DFT results

HSE run on CoGa2Se4 (space group I-42m) finished: volume = 24.2 Å³/atom
SevenNet-l3i5 (machine-learned potential) run on Tl5CuY (space group P4/mmm) finished: volume = 26.1 Å³/atom
MACE-MPA-0 (machine-learned potential) run on SnZrHfC (space group P63mc) finished: volume = 17.7 Å³/atom
rVV10 run on ordered CuBr0.5I0.5 (space group P42cm) finished: volume = 27.5 Å³/atom
r2SCAN+D3(BJ) run on C2H3AgClN (space group P21/m), at 3 GPa finished: volume = 11.5 Å³/atom
HISS run on YCd2PO6 (space group R-3) finished: volume = 11.0 Å³/atom
PET-OMat-S (machine-learned potential) run on ordered ZnS0.25Se0.25Te0.5 (space group Cm), -1.5% uniaxial strain along [010] finished: volume = 25.5 Å³/atom
PET-OMat-S (machine-learned potential) run on Li2O (space group P42/mnm), started as P42/mnm finished: volume = 9.6 Å³/atom; vs measured: Li2O (Fm-3m): volume = 8.23 Å³/atom (diffraction)
vdW-DF-cx run on SiTe2 (space group Ibam), +0.75% biaxial strain in the (001) plane finished: volume = 32.5 Å³/atom
r²SCAN run on Ca3GeN3 (space group R-3) finished: volume = 16.1 Å³/atom
r2SCAN+rVV10 run on HCoO2 (space group Cmc21) finished: volume = 7.8 Å³/atom; vs measured: HCoO2 (P63/mmc): volume = 7.77 Å³/atom (diffraction)
BEEF-vdW run on Ti4STe7 (space group P3m1) finished: volume = 28.2 Å³/atom
GGA-PBEsol run on RuPt3 (space group Cmmm) finished: volume = 14.6 Å³/atom
r²SCAN run on InB3N4 (space group P-4m2) finished: volume = 7.8 Å³/atom
r2SCAN+rVV10 run on Pb5SnS5Te (space group P3m1), -3% biaxial strain in the (11-20) plane finished: volume = 27.2 Å³/atom
GGA-PBEsol run on AgNaS (space group P-6m2) finished: volume = 20.8 Å³/atom